{"formula": "Mg2CoV2O8 (magnesium cobalt vanadium oxide)", "sg": "Cmce, No. 64", "xc": "PBE+U", "largest atomic spin magnetic moment [μB]": 2.700}
{"formula": "CoNi2SO6", "sg": "R3, No. 146", "xc": "PBE", "largest atomic spin magnetic moment [μB]": 2.472}
{"formula": "CdMnS2 (cadmium manganese sulfide)", "sg": "C2/m, No. 12", "case": "(001) biaxial strain, ε∥ = +3%, ε⊥ = 0", "xc": "PBE", "largest atomic spin magnetic moment [μB]": 4.288, "strain energy [meV/atom]": 16.51, "half-trace of the in-plane stress tensor (compression negative) [GPa]": 4.438}
{"formula": "CaMnO3", "sg": "Pm-3m", "xc": "mBJ", "largest atomic spin magnetic moment [μB]": 2.453, "measured": "CaMnO3 (perovskite, Pnma): ordered moment = 2.6 μB (for Mn, neutron diffraction)"}
{"formula": "Ca5Fe2Sb6 (calcium iron antimonide)", "sg": "Pbam, No. 55", "xc": "PBE", "largest atomic spin magnetic moment [μB]": 2.800}
{"formula": "monoclinic copper(II) fluoride", "xc": "PBE", "remark": "not the ground state", "largest atomic spin magnetic moment [μB]": 0.731, "measured": "ordered moment = 0.75 μB (monoclinic distorted rutile, for Cu, neutron powder diffraction)"}
{"formula": "GdCoGaAl3 intermetallic", "sg": "Pmma, No. 51", "xc": "PBE+U", "largest atomic spin magnetic moment [μB]": 6.920}
{"formula": "KFeV2O7 (potassium iron vanadium oxide)", "sg": "P2/c, No. 13", "xc": "r²SCAN", "largest atomic spin magnetic moment [μB]": 4.090}
{"formula": "cobalt chloride (CoCl2)", "case": "two-dimensional (2D) nanosheet", "xc": "PW91", "largest atomic spin magnetic moment [μB]": 2.513}
{"formula": "LiFeF3 (lithium iron fluoride)", "sg": "Cmc2_1, No. 36", "xc": "AM05", "largest atomic spin magnetic moment [μB]": 3.317}
{"formula": "Hf2MoTiO8 (hafnium molybdenum titanium oxide)", "sg": "P-42m, No. 111", "xc": "PBEsol", "remark": "doubtful", "largest atomic spin magnetic moment [μB]": 1.541}
{"formula": "ferberite (iron tungstate)", "sg": "P2/c, No. 13", "case": "+2% [001] uniaxial strain", "xc": "r²SCAN", "largest atomic spin magnetic moment [μB]": 3.724, "measured": "FeWO4 (P2/c): ordered moment = 4.75 μB (for Fe, at 30 K, by neutron diffraction, on a powder)"}
{"formula": "Sn2FeTaO6 (tin iron tantalum oxide)", "sg": "P4/mmm, No. 123", "xc": "HSE06", "remark": "not the ground state", "largest atomic spin magnetic moment [μB]": 4.259}
{"formula": "NiAs-type manganese selenide", "case": "biaxial ε∥ = +2%, (0001) plane", "xc": "r²SCAN", "largest atomic spin magnetic moment [μB]": 4.309}
{"formula": "Rb5Fe3O6 (rubidium iron oxide)", "sg": "I-42d, No. 122", "xc": "r²SCAN", "largest atomic spin magnetic moment [μB]": 3.840}
{"formula": "Ba2EuBr6", "sg": "P42/mnm", "xc": "PBE+U", "largest atomic spin magnetic moment [μB]": 6.740}